Computed values

[PBEsol] orthorhombic Mo₅B₂Si (Fmmm, no. 69), phosphorus dopant on a boron site (PB), 1 out of 8: a = 8.605 Å, b-axis lattice constant = 8.512 Å, length of lattice vector c = 11.00 Å, average distance from the impurity site to the 9 nearest atoms = 2.419 Å, relative variation of the volume per atom = 1.598 %
[LDA] rhombohedral ordered Ga₀.₆In₀.₄Sb (R3m, no. 160), (11-20) facet, film thickness 8.9 Å: electron affinity χ = 4.01 eV
[r²SCAN+rVV10] monoclinic ZnSnAsP (Cc, no. 9): enthalpy of formation = -0.25 eV/atom
[rigid-ion Morse (force field)] orthorhombic BaSrTiSnO₆ (Pmm2, no. 25) (remark: doubtful): VRH shear modulus G = 90.87 GPa, E_VRH = 229.2 GPa, highest phonon frequency at q = 0 for the cell used in the calculation = 751.5 1/cm, Poisson's ratio (Hill) = 0.261, longitudinal wave speed cL in a polycrystal = 6.738 km/s, polycrystalline transverse sound velocity = 3.832 km/s
[r²SCAN+D3(BJ)] hexagonal LiI, neutral native lithium interstitial (Liᵢ), biaxially strained by -1.2% in the (0001) plane, cell of 36 atoms: M_tot per cell = 1 Bohr magnetons, highest spin moment of any atom = 0.071 Bohr magnetons
[revPBE] InSb3SeS2Te3, sheet (remark: doubtful): electron affinity χ = 4.73 eV
[PBEsol] NbVC2 (R-3m), neutral V vacancy, 28-atom cell, from the pure elements: formation energy = 5.09 eV
[PBEsol] tetragonal WPt₃ (I4/mmm, no. 139), (1 0 0) facet, film thickness 7.8 Å: workfunction = 5.53 eV
[PBEsol] monoclinic BaTiO₃ (Pm, no. 6): a = 4.005 Å, b-axis lattice constant = 3.954 Å, length of lattice vector c = 4.005 Å
[PET-OMat-S (machine-learned potential)] fluorite-type LuH2 (Fm-3m), (111) surface, 8.7 Å film: surface energy γ = 0.87 J m-2
[PBEsol] orthorhombic FeB (Pnma, no. 62): mean density of states in a window of roughly ±0.2 eV centred on EF = 0.793 states/eV per atom, near-EF spin polarization = -77.56 %, highest spin moment of any atom = 1.161 Bohr magnetons [lab value: ordered moment = 1.1 μB (for Fe, 4 K, magnetisation)]
[r²SCAN+rVV10] C40 TaSi₂ (P6₂22, no. 180): mean density of states in a window of roughly ±0.4 eV centred on EF = 0.292 states/eV per atom